Calculations on AuBr6Cs2P (#123) with MS2 (remark: doubtful: it includes the strain energy of another functional's geometry) yield an E_form of -0.92 eV atom⁻¹.
Calculations on Cd2Mn2O7 (Fd-3m) with HSE03 yield a largest local magnetic moment (spin contribution) of 2.942 μ_B.
With DFT (PBEsol), we obtain for C15 CaIr2 a frequency of the lowest Γ-point optical mode (negative values denote imaginary frequencies) of 64.60 cm⁻¹.
Calculations on Nb4P2O (P-6m2) with DFT (PBEsol) yield an E_form of -0.96 eV atom⁻¹.
Calculations on VW2 (#69) (biaxial ε∥ = +0.8%, (001) plane) with DFT (PBEsol) yield a unit cell dimension a of 3.124 angstrom, a b lattice parameter of 4.464 angstrom, a unit cell dimension c of 12.89 angstrom, a volumetric mass density of 15.47 g/cm^3, a mean nearest-neighbor separation of 2.624 angstrom and a minimum first-shell coordination distance d_min of W of 2.624 angstrom.
Calculations on GaAlAsSb (P3m1) with r2SCAN meta-GGA (remark: without LO-TO splitting) yield a highest Γ-point phonon frequency of 325 cm⁻¹.
With WC, we obtain for LaRbS2 (#166) a volume per atom of 29.7 A^3/atom. As measured, LaRbS2 (R-3m) has a volume of 30.54 Å³/atom (293 K, diffraction).
With PET-OMat-S (machine-learned potential), we obtain for RuTa2W (#123) a volume per atom of 16.5 A^3/atom.